We ran r2SCAN meta-GGA on Nb2ReB2 (space group #127) and found that its energy of formation is -0.73 eV per atom. We ran r2SCAN meta-GGA on MoMn3B4(101) surface (space group #6) and found that its surface energy is 2.73 J/m². When YNiAl4 (space group #63) is calculated with r2SCAN meta-GGA, the energy of formation is -0.58 eV per atom. As measured, it has a formation enthalpy of -327 kJ/mol (high-temperature direct synthesis calorimetry). We ran r²SCAN+rVV10 on c-BAs and found that its energy of formation is -0.12 eV per atom. When ordered Mg0.5Zn0.5SiP2 (space group #82) is calculated with G0W0@r²SCAN, the complexity factor of the electrons by G0W0 is 1, the electron mass by G0W0, in the lightest direction is 0.32 mₑ, the electron mass by G0W0, in the heaviest direction is 0.64 mₑ, the assured complexity factor of the electrons by G0W0 is 1 and the assured density-of-states mass of the electrons by G0W0 is 0.39 mₑ. We ran DD-RSH-CAM with spin-orbit coupling on Ag2SiTe2Se (space group #36) and found that its calculated excess of the least direct gap over the band gap by DD-RSH-CAM is 0.25 eV. We ran r²SCAN+U on Zn3Ni4Sb2O12 (space group C2/c) and found that its bulk modulus is 164 GPa. When Pb15TiO17 (space group #25) is calculated with r2SCAN meta-GGA, the volume is 19.6 Å³ per atom. We ran r²SCAN+U on orthorhombic DyMnO3 and found that its shear modulus is 80 GPa and its Young's modulus is 208 GPa. We ran HSE06 hybrid DFT on ordered ZnSe0.25S0.75 (space group #31) and found that its calculated band gap is 3.21 eV. When cubic K3AlF6 is calculated with HSE06 hybrid DFT, the calculated band gap is 8.84 eV. We ran DFT (PBEsol) on La4SbTe2 (space group I-42d) and found that its energy of formation is -1.31 eV per atom. We ran linear response in r²SCAN on LaAuTl2 (space group #139) and found that its electron-phonon coupling λ is 0.81. We ran r²SCAN, from the optical spectrum on Co2TiGe (space group #216) and found that its plasma energy of the free electrons is 1.88 eV. We ran Boltzmann equation in the hybrid HSE06+D3 on 1T-HfSe2 (space group #164) (temperature: 300) and found that its mean lattice thermal conductivity at 300 K by the Boltzmann equation in HSE06 is 9.29 W/(m K), its lattice thermal conductivity in its worst direction at 300 K by the Boltzmann equation in HSE06 is 3.18 W/(m K), its ratio of the best direction's lattice thermal conductivity to the worst's at 300 K by the Boltzmann equation in HSE06 is 3.88, its mean width of the phonons, as a share of their frequency, at 300 K by the Boltzmann equation in HSE06 is 2.19 % and its share of the lattice thermal conductivity that is tunnelling between modes at 300 K by the Boltzmann equation in HSE06 is 0.76 %. We ran Boltzmann equation in r²SCAN+U on Ba2SrY2Cu2PtO10 (space group #12) and found that its share of the lattice thermal conductivity that is tunnelling between modes at 300 K by the Boltzmann equation in r2SCAN+U is 10.29 % and its mean width of the phonons, as a share of their frequency, in r2SCAN+U at 300 K is 2.0 %. When ZrNiSb (space group #62) is calculated with r2SCAN meta-GGA, the energy of formation is -0.69 eV per atom. When LaCoNiAs2 (space group #129) is calculated with r2SCAN meta-GGA, the shear modulus is 64 GPa and the Young's modulus is 166 GPa. We ran r²SCAN+rVV10 on ScSbTe3 (space group #62) and found that its shear modulus is 15 GPa and its Young's modulus is 37 GPa. When MgHf4N5 (space group #87) (wavelength: 633, thickness: 10) is calculated with DFT (PBEsol), the least plasma energy over polarisations is 5.35 eV, the ratio of the second-greatest to the greatest of the three principal plasma energies is 0.70, the width of the clear window above the lowest plasmon is 0.56 eV, the reflectance at 633 nm is 79 %, the plasmonic quality −ε1/ε2 at 633 nm is 1.98 and the lightness L* is 86. When CrB-type ZrAl(112) surface (space group #63) is calculated with r²SCAN+rVV10, the work function is 3.98 eV. We ran AMSET without the carriers' screening of phonons (r²SCAN's bands fitted to HSE06's, with spin-orbit coupling) on CsGaSe3 (space group #14) and found that its share of polar phonons in the pure crystal's scattering of holes at 900 K is 99 %, its ratio of the best axis's peak power factor with holes at 900 K by AMSET to the worst axis's at that doping is 5.8, its peak power factor with holes at 900 K by AMSET along the best axis is 1.4 μW/(cm K²), its conductivity with 10¹⁹ holes per cm³ at 900 K by AMSET is 1 S/cm and its mobility with 10¹⁹ holes per cm³ at 900 K by AMSET is 0.0 cm²/(V s). We ran r2SCAN meta-GGA on Hf3ZrO8 (space group I-42m) and found that its static permittivity is 91.9. When Ti4TaAl3 (space group #123) is calculated with r2SCAN meta-GGA, the shear modulus is 54 GPa and the Young's modulus is 142 GPa. When RhCuGa2 (space group #67) is calculated with r2SCAN meta-GGA, the width of the hyperbolic range of photon energy is 0.00 eV, the chroma C* is 1, the lightness L* is 78, the redness a* is 1, the yellowness b* is 0.0 and the least plasma energy over polarisations is 2.11 eV. When Y2CuSn6 (space group #65) is calculated with Ziman's formula (on r²SCAN's electron-phonon coupling, with PBEsol's spin-orbit correction), the rise of the phonon-limited resistivity with temperature at 300 K in r2SCAN, with any correction for spin-orbit coupling is 0.348 % per K. We ran r2SCAN meta-GGA on Ta4CN(100) surface (space group #12) and found that its work function is 4.94 eV. We ran Boltzmann equation in r²SCAN+U on Zn2Pd3O8 (space group #12) and found that its share of the lattice thermal conductivity that is tunnelling between modes at 300 K by the Boltzmann equation in r2SCAN+U is 2.27 %, its ratio of the best direction's lattice thermal conductivity to the worst's at 300 K by the Boltzmann equation in r2SCAN+U is 2.58, its lattice thermal conductivity in its worst direction at 300 K by the Boltzmann equation in r2SCAN+U is 6.82 W/(m K), its mean width of the phonons, as a share of their frequency, in r2SCAN+U at 300 K is 1.6 % and its mean lattice thermal conductivity in r2SCAN+U at 300 K is 13.2 W/(m K). We ran r2SCAN meta-GGA on the (21-30) surface of Sr2Au3In4 (space group P-62m) and found that its surface energy is 0.80 J/m². We ran HSE06 hybrid DFT on Zn2Te3O8 (space group #15) and found that its volume is 15.2 Å³ per atom. Experiment gives it a volume of 14.82 Å³/atom (diffraction). When Y12Pd6Al (space group Im-3) is calculated with r2SCAN meta-GGA, the density is 5.85 g/cm³, the energy above competing phases is 25 meV/atom, the cohesive energy is 4.72 eV/atom and the states at Fermi level is 0.79 per eV per atom. We ran r2SCAN meta-GGA on Ag2HgO2 (space group P43212) and found that its shear modulus is 14 GPa and its Young's modulus is 39 GPa.